orthorhombic ZnGeN2 (Pna21): theory against experiment

Band gap
- calculated, DD-RSH-CAM: 3.81 eV
- calculated, DFT-PBEsol: 1.82 eV
- calculated, revPBE+D3: 1.85 eV
- calculated, PBE0: 3.98 eV
- calculated, DFT-PBE: 1.68 eV
- calculated, vdW-DF-C09: 2.07 eV
- calculated, DFT-r2SCAN: 2.27 eV
- calculated, mBJ: 3.07 eV
- calculated, r2SCANh: 3.13 eV
- calculated, DFT-HSE06: 3.26 eV
- calculated, TASK: 2.92 eV
- calculated, DFT (LDA): 2.02 eV
- calculated, G0W0 from r2SCAN, plus r2SCAN's shift by spin-orbit coupling, on the r2SCAN structure: 3.45 eV
- calculated, GW (G0W0 from r2SCAN): 3.45 eV
- expt.: 3.42 eV (powder)

Volume
- calculated, MACE-MPA-0 (machine-learned potential): 11.84 Å³/atom
- calculated, DFT-r2SCAN: 11.35 Å³/atom
- calculated, PBE0: 11.36 Å³/atom
- calculated, rVV10: 11.95 Å³/atom
- calculated, DFT-HSE06: 11.36 Å³/atom
- calculated, CHGNet 0.3.0 (machine-learned potential): 11.68 Å³/atom
- calculated, PBE+D3: 11.68 Å³/atom
- calculated, OFR2: 11.33 Å³/atom
- calculated, r2SCAN-L: 11.47 Å³/atom
- calculated, DFT-PBE: 11.74 Å³/atom
- calculated, DFT-PBEsol: 11.33 Å³/atom
- calculated, PET-OMat-S+D3(BJ) (machine-learned potential): 11.47 Å³/atom
- calculated, DFT (LDA): 11.01 Å³/atom
- calculated, PET-MAD-S 1.6+D3(BJ) (machine-learned potential): 11.23 Å³/atom
- expt.: 11.40 Å³/atom (diffraction)

Highest zone-center phonon (calculated without LO-TO splitting)
- calculated, DFT-PBEsol: 761 cm⁻¹
- calculated, DFT-r2SCAN: 785 cm⁻¹
- calculated, DFT-PBE: 737.2 cm⁻¹
- expt.: 785.9 cm⁻¹ (single crystal, polarized micro-Raman)